First-principles data

| formula | symmetry | experiment | functional | result |
|---|---|---|---|---|
| monoclinic Cs2Ni2PaS4 | C2/m, #12 | - | HSE06 | calculated least direct gap 0.90 eV; calculated band gap with spin-orbit coupling 0.88 eV |
| monoclinic Ag2AuRbS2 | C2/m, #12 | - | HSE06 | calculated least direct gap 2.97 eV; calculated band gap with spin-orbit coupling 2.28 eV; calculated least direct gap with spin-orbit coupling 2.86 eV |
| güggenite (Cu2MgO3) | - | band gap = 1.0 eV | HSE06 | calculated least direct gap 3.66 eV |
| Cd3ZnSe4 | P-43m | - | GW (G0W0 from r2SCAN) | calculated least direct gap 1.89 eV; quasiparticle weight at valence top 0.77; quasiparticle weight at conduction bottom 0.81; calculated band gap with spin-orbit coupling 1.77 eV; calculated least direct gap with spin-orbit coupling 1.77 eV |
| K2FeF4 | I4/mmm | - | GW (G0W0 from r2SCAN) | calculated least direct gap 4.74 eV; calculated band gap with spin-orbit coupling 4.71 eV; quasiparticle weight at valence top 0.76; quasiparticle weight at conduction bottom 0.87 |
| monoclinic Na5P3Sn | P2_1/c, #14 | - | HSE06 | calculated least direct gap 1.74 eV; calculated band gap with spin-orbit coupling 1.74 eV; calculated least direct gap with spin-orbit coupling 1.74 eV |
| NaMgCo2F8 | Cmmm | - | HSE06 | calculated least direct gap 0.61 eV |
| Rb3Au3Sb2 | R-3m | - | GW (G0W0 from r2SCAN) | calculated least direct gap 2.02 eV; quasiparticle weight at valence top 0.76; quasiparticle weight at conduction bottom 0.79; calculated band gap with spin-orbit coupling 1.77 eV; calculated least direct gap with spin-orbit coupling 1.97 eV |
| cubic potassium hexabromotellurate | Fm-3m, #225 | K2TeBr6 (P21/c): optical gap = 2.17 eV (optical) | HSE06 | calculated least direct gap 2.73 eV; calculated band gap with spin-orbit coupling 2.28 eV; calculated least direct gap with spin-orbit coupling 2.62 eV |
| triclinic C16H20Br4CdN6O8 | P-1, #2 | - | HSE06 | calculated least direct gap 4.84 eV; calculated band gap with spin-orbit coupling 4.82 eV |
| Rb2CuF5 | P4/mmm | - | HSE06 | calculated least direct gap 3.60 eV |
| orthorhombic Ba2Sb2Zn | Ibam, #72 | - | HSE06 | calculated least direct gap 0.99 eV; calculated band gap with spin-orbit coupling 0.57 eV; calculated least direct gap with spin-orbit coupling 0.79 eV |
| rhombohedral BCa2ClN2 | R-3m, #166 | BCa2ClN2 (Pnma): band gap = 3.99 eV (powder, diffuse reflectance) | HSE06 | calculated least direct gap 4.58 eV; calculated band gap with spin-orbit coupling 4.25 eV |
| tetragonal BiOSeTl | P4/nmm, #129 | - | HSE06 | calculated least direct gap 1.19 eV; calculated band gap with spin-orbit coupling 0.62 eV; calculated least direct gap with spin-orbit coupling 0.91 eV |
| tetragonal Br5Cs2IU | I4mm, #107 | - | HSE06 | calculated least direct gap 3.06 eV |
| cubic GeIn4Se4 | Pa-3, #205 | - | HSE06 | calculated least direct gap 1.52 eV; calculated band gap with spin-orbit coupling 1.41 eV |
| BiHgF5 | C2/c | - | r²SCAN | calculated least direct gap 3.50 eV; calculated band gap with spin-orbit coupling 3.33 eV |
| monoclinic iron(III) hydrogen pyrophosphate (FeHP2O7) | P2_1/c, #14 | - | r2SCAN+U | calculated least direct gap 2.93 eV |
| triclinic MnO14P4V | P1, #1 | - | HSE06 | calculated least direct gap 1.86 eV |
| monoclinic Br8Cd3Cs2 | C2/m, #12 | - | HSE06 | calculated least direct gap 4.20 eV; calculated band gap with spin-orbit coupling 4.10 eV |
| C8H20Cl4MoO2 | P21/c | - | HSE06 | calculated least direct gap 1.83 eV |
| orthorhombic C2H10CrN2O4 | P2_12_12_1, #19 | - | HSE06 | calculated least direct gap 4.76 eV; calculated band gap with spin-orbit coupling 4.76 eV |
| rhombohedral ordered Rb0.5Na0.5CdBr3 | R3, #146 | - | HSE06 | calculated least direct gap 2.87 eV; calculated band gap with spin-orbit coupling 2.76 eV |
| orthorhombic Mn3O8Zn2 | Pmn2_1, #31 | - | HSE06 | calculated least direct gap 3.19 eV |